crystal & space group & measured & theory & isotropic shear modulus [GPa] & isotropic Young's modulus [GPa] & isotropic Poisson's ratio & elastic constant C11 [GPa] & elastic constant C12 [GPa] & elastic constant C13 [GPa] \\
\hline
chalcopyrite CuGaS2 & I-42d & - & revTPSS & 33.3 & 87.7 & 0.319 & 107 & 66.6 & 67.4 \\
AlB2-type TiB2 & P6/mmm & shear modulus = 259 GPa (ceramic, extrapolated to zero porosity), Young's modulus = 565 GPa (polycrystal, 293 K, evaluated trend of published measurements), Poisson's ratio = 0.11 (ceramic, hot pressed), C11 = 690 GPa (hexagonal, single crystal, 298 K), C12 = 49 GPa (by resonant ultrasound spectroscopy, on a single crystal), C13 = 99 GPa (hexagonal) & r2SCAN0 & 285 & 638 & 0.120 & 716 & 79.1 & 111 \\
chalcopyrite CuInSe₂ & - & shear modulus = 21.81 GPa (polycrystal, 295 K, from pulse-echo speeds of sound), Young's modulus = 58.94 GPa (polycrystal, 295 K, from pulse-echo speeds of sound), Poisson's ratio = 0.35 (polycrystal, 295 K, from pulse-echo speeds of sound) & BEEF-vdW & 20.0 & 52.6 & 0.319 & 63.9 & 40.3 & 40.5 \\
α-B₆O & - & shear modulus = 203 GPa (ceramic, 298 K, with <1% boron, extrapolated to zero porosity), Young's modulus = 484 GPa (polycrystal, 99% dense, pulse-echo ultrasound) & r2SCAN+rVV10 & 219 & 503 & 0.148 & 618 & 129 & 49.6 \\
monazite CePO₄ & - & shear modulus = 58 GPa (polycrystal), Young's modulus = 150 GPa (polycrystal) & DFT-PBEsol & 53.3 & 139 & 0.300 & 253 & 72.1 & 71.1 \\
β-AgI & P63mc & shear modulus = 4.4 GPa (β), Young's modulus = 12 GPa (β), Poisson's ratio = 0.4 (β), C11 = 29.3 GPa (295 K), C12 = 21.3 GPa (wurtzite, 298 K), C13 = 19.6 GPa (wurtzite, 298 K) & DFT-r2SCAN & 4.94 & 14.0 & 0.419 & 35.6 & 26.5 & 24.1 \\
CsCl-type MgAg & - & C11 = 87.2 GPa (beta', single crystal, 77 K), C12 = 59.3 GPa (beta', single crystal, 77 K) & vdW-DF3-opt2 & 29.4 & 77.2 & 0.314 & 86.7 & 60.6 & 60.6 \\
zinc-blende ZnS & F-43m & shear modulus = 31.5 GPa (cubic), Young's modulus = 75 GPa (zincblende), Poisson's ratio = 0.28 (Cleartran grade), C11 = 104.6 GPa (single crystal, 300 K), C12 = 65.3 GPa (cubic, 293 K) & DFT-HSE06 & 34.8 & 90.5 & 0.298 & 103 & 60.6 & 60.6 \\